{"formula": "tetragonal Sr₂HfNbO₆", "sg": "No. 123", "xc": "SevenNet-l3i5 (machine-learned potential)", "softest optical mode frequency at q = 0 (negative if unstable) [cm⁻¹]": 31.97}
{"formula": "orthorhombic NbSnO₄", "sg": "No. 65", "case": "at 9 GPa", "xc": "r2SCAN+rVV10", "calculated band gap [eV]": 0.00}
{"formula": "KLiBi2O6", "sg": "R3m", "xc": "PBE", "remark": "without LO-TO splitting", "highest-frequency Γ mode without LO–TO splitting [cm⁻¹]": 563}
{"formula": "rhombohedral LiOsO₃", "sg": "No. 167", "case": "+3% biaxial strain in the (0001) plane", "xc": "PET-OMAD-S (machine-learned potential)", "atomic volume [Å³/atom]": 10.0}
{"formula": "trigonal Sn₄S₃SeTe₄", "sg": "No. 156", "xc": "r2SCAN", "calculated band gap [eV]": 0.00}
{"formula": "SiSn", "sg": "P63mc", "xc": "TPSS", "remark": "without LO-TO splitting", "highest-frequency Γ mode without LO–TO splitting [cm⁻¹]": 341}
{"formula": "monoclinic TaAsO", "sg": "No. 14", "xc": "LDA", "remark": "doubtful: it includes the strain energy of another functional's geometry", "formation energy from the elements [eV per atom]": -1.46}
{"formula": "orthorhombic Sr₃Ni₂O₅", "sg": "No. 71", "case": "+2.4% biaxial strain in the (100) plane", "xc": "vdW-DF2", "N(E) within ~0.2 eV of EF [states/eV per atom]": 0.518, "spin polarization P close to the Fermi level [%]": -62.71, "highest spin moment of any atom [μ_B]": 0.684}
{"formula": "GaAl3B2N6", "sg": "P3m1", "xc": "PBE", "electron effective mass m* [m0]": 0.41}
{"formula": "orthorhombic TiFe₃Ge₈", "sg": "No. 21", "xc": "LDA", "theoretical density [g cm⁻³]": 7.825, "average nearest-neighbor distance ⟨dNN⟩ [Å]": 2.480, "length of lattice vector a [Å]": 4.890, "b [Å]": 8.368, "c-axis lattice parameter [Å]": 8.261, "⟨d⟩ from the Ti site to its 10 NNs [Å]": 2.550}
{"formula": "hexagonal CoAg", "sg": "No. 194", "xc": "PET-OMat-S (machine-learned potential)", "polycrystalline shear modulus in the Voigt-Reuss-Hill approximation [GPa]": 43.50, "E_VRH [GPa]": 117.2, "c11 [GPa]": 208.2, "c12 [GPa]": 122.3, "c13 [GPa]": 72.18, "c33 [GPa]": 201.5}
{"formula": "InGa2AlO6", "sg": "R3", "case": "-1.2% biaxial strain in the (0001) plane", "xc": "PBEsol", "softest optical mode frequency at q = 0 (negative if unstable) [cm⁻¹]": 151.3, "orientationally averaged electronic relative permittivity εr,∞": 4.195, "direction-averaged n(0)": 2.048, "ne − no": -0.013}
{"formula": "tetragonal MgO", "sg": "No. 136", "case": "on the lattice of ZnO", "xc": "PBEsol", "calculated band gap [eV]": 3.38, "measured": "unstrained MgO (rock salt, Fm-3m): band gap 7.83 eV"}
{"formula": "orthorhombic ordered MnGa₀.₅Al₀.₅", "sg": "No. 47", "case": "spins alternating (001) planes", "xc": "RPBE", "calculated band gap [eV]": 0.00}
{"formula": "AlB2As3", "sg": "P-3m1", "case": "at 1.5 GPa", "xc": "r2SCAN", "calculated band gap [eV]": 0.00}
{"formula": "orthorhombic CuAlSn₂O₆", "sg": "No. 25", "xc": "LDA", "net magnetization [μB/atom]": 0.00}
{"formula": "trigonal SnSSe", "sg": "No. 164", "xc": "WC", "calculated band gap [eV]": 0.64, "measured": "SnSSe (alloy, P-3m1): band gap 1.59 eV (nanostructure, diffuse reflectance)"}
{"formula": "cubic AgCuPdSb", "sg": "No. 216", "case": "on the lattice of AgCuPdAl", "xc": "r2SCAN", "average nearest-neighbor distance ⟨dNN⟩ [Å]": 2.648, "⟨d⟩ from the Sb site to its 8 NNs [Å]": 2.648}
{"formula": "monoclinic MgHfTa₂O₈", "sg": "No. 5", "case": "+0.5% uniaxial strain along [001]", "xc": "PBE", "energy difference ΔE with respect to the unstrained lattice [meV atom⁻¹]": 0.266, "σ_uniaxial (tensile > 0) [GPa]": 1.593}
{"formula": "rutile TiO₂", "sg": "No. 136", "xc": "PBE", "remark": "doubtful", "electron effective mass m* [m0]": 0.87, "measured": "TiO2 (anatase, I41/amd): electron mass 1 m_e (smallest effective mass, slightly oxygen-deficient)"}
{"formula": "Zr₂Pt₂Te₃Se₅", "case": "2D slab", "xc": "PW91", "remark": "doubtful", "WF [eV]": 4.74}
{"formula": "tetragonal Pt₂Cu", "sg": "No. 140", "xc": "PBE", "remark": "doubtful: it includes the strain energy of another functional's geometry", "formation energy from the elements [eV per atom]": 0.10}
{"formula": "bcc Fe", "sg": "Im-3m", "xc": "revPBE", "net magnetization [μB/atom]": 2.23, "measured": "saturation moment per atom 2.22 μB (from saturation magnetisation)"}
{"formula": "3R-MoS₂", "case": "+1% biaxial strain in the (0001) plane, other dimensions held", "xc": "PET-MAD-S 1.6+D3(BJ) (machine-learned potential)", "energy difference ΔE with respect to the unstrained lattice [meV atom⁻¹]": 3.383, "⟨σ∥⟩ (tension positive) [GPa]": 2.913}